Simulation summary

DFT-LDA gives YZn2Ge [P4/mmm] a ΔH_f of -0.46 eV per atom.
r2SCAN meta-GGA predicts that rhombohedral In4As3Sb [R3m, no. 160] (biaxially strained by -1.5% in the (0001) plane) has a V/N of 29.5 Å^3/atom.
r2SCAN meta-GGA gives hexagonal NbAl [P63/mmc, no. 194] a V/N of 17.2 Å^3/atom.
HSEsol gives monoclinic Cu2Ga2SeS3 [C2, no. 5] a theoretical electronic band gap of 1.99 eV. In the lab, CuGaS1.5Se0.5 (alloy, I-42d) shows a band gap of 2.29 eV (experimental value quoted from Samanta).
HSE06 hybrid DFT predicts that tetragonal ZrPt2Ni [P4/mmm, no. 123] has a ΔH_f of -0.99 eV per atom.
DFT (PBEsol) gives rhombohedral MgHgZn3Se5 [R3m, no. 160] an elastic-constant Debye temperature T_D of 224.3 K.
SevenNet-0 (machine-learned potential) gives C15 TaCo2 [Fd-3m, no. 227] a ΔH_f of -0.25 eV per atom.
HSE06 hybrid DFT predicts that hexagonal Be2Ta [P6/mmm, no. 191] has a V/N of 11.3 Å^3/atom.
DFT (PBEsol) gives orthorhombic InAl4P3As2 [Imm2, no. 44] a V/N of 22.3 Å^3/atom.
r2SCAN meta-GGA predicts that tetragonal VPd2Zn [P4/mmm, no. 123] has a resistivity–mean free path product in the basal plane of 10.09 10⁻¹⁶ Ω m² and a ρ_0λ along c of 10.39 10⁻¹⁶ Ω m².
r2SCAN meta-GGA predicts that tetragonal Na2ZnGeTe4 [I-4, no. 82] (remark: without LO-TO splitting) has a top zone-centre optical mode of 226 cm⁻¹.
HSE06 hybrid DFT gives α-quartz SiO2 [P3221] (+1% biaxial strain in the (0001) plane) a theoretical electronic band gap of 7.75 eV. Measurements on unstrained SiO2 (quartz, P3121) find a band gap of 9.0 eV (approximate).